Calculated properties

r2SCAN run on tetragonal Ru8Ge (space group #139) finished: volume per atom = 14 Å^3/atom
r²SCAN+D3(BJ)-ATM run on monoclinic C18Br2F10N2S2 (space group #14), at 4 GPa finished: volume per atom = 12 Å^3/atom [experiment: C18Br2F10N2S2 (P21/c) at ambient pressure: volume = 14.10 Å³/atom (110 K, diffraction)]
PBEsol run on trigonal La3BiSe2 (space group #164), at 0.5 GPa finished: volume per atom = 30 Å^3/atom
r2SCAN run on cubic YC (space group #216) finished: volume per atom = 20 Å^3/atom
r2SCAN run on Ta4Mo3 (space group I4/mmm), +2% uniaxial strain along [100] finished: volume per atom = 17 Å^3/atom
PET-OMat-S (machine-learned potential) run on CoPd5 (space group Cmmm), at 7.5 GPa finished: volume per atom = 14 Å^3/atom
r2SCAN run on tetragonal CuO (space group #131), +1.5% biaxial strain in the (110) plane finished: volume per atom = 11 Å^3/atom [experiment: unstrained CuO (C2/c): volume = 10.13 Å³/atom (diffraction)]
PBEsol run on orthorhombic PbTiO3 (space group #38) finished: volume per atom = 12 Å^3/atom [experiment: PbTiO3 (P4mm): volume = 12.63 Å³/atom (diffraction)]
r²SCAN-L run on LaZrPd6 (space group P4/mmm), -0.75% uniaxial strain along [100] finished: volume per atom = 18 Å^3/atom
PBEsol run on tetragonal ScAgOSe (space group #129) finished: volume per atom = 16 Å^3/atom
r2SCAN run on triclinic BaCa5Ir2O12 (space group #1) finished: volume per atom = 15 Å^3/atom
r2SCAN run on orthorhombic MoPt (space group #51), -1% uniaxial strain along [100] finished: volume per atom = 15 Å^3/atom
r²SCAN+D3(BJ) run on rhombohedral NbP6O12 (space group #148), -1.2% biaxial strain in the (0001) plane finished: volume per atom = 14 Å^3/atom
r2SCAN run on tetragonal FePt6Zn (space group #123) finished: volume per atom = 15 Å^3/atom
SevenNet-0 (machine-learned potential) run on TaMn3Pd12 (space group P4/mmm) finished: volume per atom = 15 Å^3/atom
MACE-MPA-0+D3(BJ) (machine-learned potential) run on C14H10Br2 (space group P21/c), at 1.5 GPa (remark: doubtful: it relaxed to a cell whose proportions differ from the given one's by over 8%) finished: volume per atom = 11 Å^3/atom [experiment: C14H10Br2 (P21/c) at ambient pressure: volume = 11.83 Å³/atom (293 K, diffraction)]